The (010) surface of lautite (CuAsS) [Pnma] (5.6 Å film) was studied in GGA-PBEsol, where its EA equals 4.1 eV.
A two-dimensional structure of HfSSe was studied in DFT-LDA (remark: doubtful), where its EA equals 6.0 eV.
Within vdW-DF-cx, a two-dimensional structure of rhombohedral SnBiSbTe₄ [R3m] (2 layers thick) (remark: doubtful) is found to have an EA of 4.4 eV.
A two-dimensional structure of α-GeSe [Pnma] (2 layers thick) was studied in rev-vdW-DF2, where its EA equals 3.7 eV. As measured, GeSe (Pnma) has an electron affinity of 4.27 eV (ionisation energy less the band gap).